Simulation summary

- MnAg3 (P4/mmm): PET-OMat-S (machine-learned potential) formation energy 0.16 eV atom⁻¹
- Nb4Ta3Mo2 (P-3m1), on the lattice of Nb4W3Mo2: DFT (PBEsol) bulk elastic modulus 243 GPa
- BaGa2B2O7 (#155): PBEsol+D3(BJ) calculated min. direct gap 4.065 eV
- ZrTiSe2H2Br2 (R3m), -0.75% biaxial strain in the (0001) plane: HSE06+D3 cell volume per atom 17.8 Å3/atom
- Sc2Ge2O5 (#164): hybrid DFT (HSE06) calculated min. direct gap 1.596 eV, median of the optical transition energies 5.858 eV
- Na4LiI5 (R-3m): DFT (PBEsol) cell volume per atom 31.4 Å3/atom
- InAl4N2As3 (#119): PET-MAD-S 1.6 (machine-learned potential) Hill shear modulus 46.98 GPa, Young's modulus (Voigt–Reuss–Hill average) 120.9 GPa, elastic modulus C11 158.8 GPa, elastic modulus C12 52.26 GPa, elastic modulus C13 74.32 GPa, elastic modulus C33 132.0 GPa
- NbCo3Zn2 (P4/mmm): DFT (PBEsol) cell volume per atom 12.2 Å3/atom
- B1 magnesia: GW (G0W0@HSE06) calculated band gap 7.99 eV [lab value: band gap = 7.8 eV (magnesia)]
- Cu3TaS3Te (R3m), -1% uniaxial strain along [1-100]: DFT (PBEsol) (remark: doubtful) conduction-band effective mass 1.15 m_e
- SnGe3Se3Te (Pm), +1.12% shear strain between [010] and [100]: GLLB-SC calculated min. direct gap 1.099 eV
- Hf2Sn3S6Se4 (P3m1), at 2 GPa: SCAN+rVV10 calculated band gap 0.90 eV
- LaInHgTe3 (Cmcm): PET-OMat-S (machine-learned potential) (remark: without LO-TO splitting) highest phonon wavenumber at q = 0 (without LO–TO splitting) 140 cm-1
- Ca2PbO3 (P-3m1): DFT (r2SCAN) formation energy -2.50 eV atom⁻¹
- CuCoPtPd (#47): DFT (PBEsol) (remark: without LO-TO splitting) highest phonon wavenumber at q = 0 (without LO–TO splitting) 238 cm-1
- Ni2AgCu5 (#25), uniaxial [100] strain of -1%: DFT (r2SCAN) d_max from Ag to its first coordination shell 2.781 Å, average strain perpendicular to the loading direction 0.372 %
- Si3GeC2 (#36), uniaxial [100] strain of -0.5%: MACE-MPA-0 (machine-learned potential) cell volume per atom 13.5 Å3/atom
- Co3Fe3Cu2 (#65): DFT (r2SCAN) net magnetization 1.76 μ_B/atom
- Ca2ZnO3 (#164): rMS-RPBEl formation energy -2.19 eV atom⁻¹
- HfTi2Se6 (#12): rev-vdW-DF2 formation energy -1.21 eV atom⁻¹
- SnMoSeTe3 (#187): rev-vdW-DF2 electronic density of states near the Fermi level (within about 0.4 eV) 0.365 states/eV per atom
- Cu8Al (#139): DFT (r2SCAN) formation energy -0.09 eV atom⁻¹
- WMoCr2C2 (#6): rMS-RPBEl cell volume per atom 11.1 Å3/atom
- ZrPtGe (Pnma), -0.5% biaxial strain in the (001) plane: DFT (r2SCAN) cell volume per atom 17.0 Å3/atom [lab value: unstrained ZrPtGe (Pnma): volume = 16.91 Å³/atom (295 K, diffraction)]